Calculated properties

compound & symmetry & case & observed & method & remark & result \\
\hline
MgGa2HfO6 & R3 & - & - & DFT-PBEsol & without LO-TO splitting & highest optical phonon frequency at Γ 671 cm⁻¹ \\
Al1 Ge1 Te3 & P-31m & - & - & optPBE-vdW & - & elastic constant C13 6.78 GPa; elastic constant C33 23.19 GPa; elastic constant C44 4.72 GPa; Poisson's ratio (Voigt–Reuss–Hill average) 0.269 \\
Cu2 Ir1 Pt1 & P4mm & - & - & DFT (r2SCAN) & - & phonon-limited in-plane resistivity ρab at 300 K 15.38 uOhm cm; c-axis electron-phonon resistivity at 300 K 23.43 uOhm cm; total EPC strength λ 0.434; electron mean free path (EMFP) at 300 K 5.621 nm \\
Ga1 In1 O4 Zn1 & R3m & +2% uniaxial strain along [0001] & unstrained Ga1 In1 O4 Zn1 (R-3m): band gap = 3.27 eV (powder, optical gap) & PBEsol0 & - & calculated VBM–CBM gap 3.5 eV \\
Hg1 K4 Sb2 & R-3m & - & - & DFT-PBEsol & - & Voigt–Reuss–Hill shear modulus 5.99 GPa; Young's modulus E in the Hill approximation 15.63 GPa; elastic constant C11 23.84 GPa; elastic constant C12 7.51 GPa; elastic constant C13 6.16 GPa \\
Co1 Cu2 In2 & P3m1 & - & - & optPBE-vdW & - & formation energy per atom 0.1 eV/atom \\
Fe1 Nb1 Sb1 & F-43m & - & - & M11 & - & calculated minimum direct band gap 7.013 eV \\
Cd2MgS3 & Imm2 & - & - & DFT (LDA) & - & formation energy per atom -0.9 eV/atom \\
F5 K1 Rb1 Sc1 & Pmmm & - & - & PET-MAD-S 1.6 (machine-learned potential) & without LO-TO splitting & highest optical phonon frequency at Γ 537 cm⁻¹ \\
I2 Zn1 & P-3m1 & on the lattice of ZnAt2 & - & HSE06+D3 & without LO-TO splitting & highest optical phonon frequency at Γ 150 cm⁻¹ \\
N1 Ta1 Zr1 & P4/nmm & on the lattice of TaMoN & - & DFT (LDA) & - & D(E) averaged from about 0.2 eV below to about 0.2 eV above EF 0.629 states/eV per atom \\
P1 Sr1 Y2 & R-3m & - & - & DFT-PBEsol & - & atomic volume 32 A^3/atom \\
zincblende InSb & - & -1% uniaxial strain along [110] & unstrained InSb (F-43m): volume = 33.85 Å³/atom (diffraction) & hybrid DFT (HSE06) & doubtful: the k-mesh, or the interpolation on it, may be too coarse & atomic volume 35 A^3/atom \\
Ag1 Ni2 S4 V1 & P-42m & +1.2% uniaxial strain along [110] & - & hybrid DFT (HSE06) & doubtful & calculated VBM–CBM gap 1.3 eV \\
Al1 Se1 & Fm-3m & - & - & OFR2 & - & atomic volume 20 A^3/atom \\
Pt3SiGe & Cmcm & - & - & PET-OMat-S (machine-learned potential) & - & incompressibility 177 GPa \\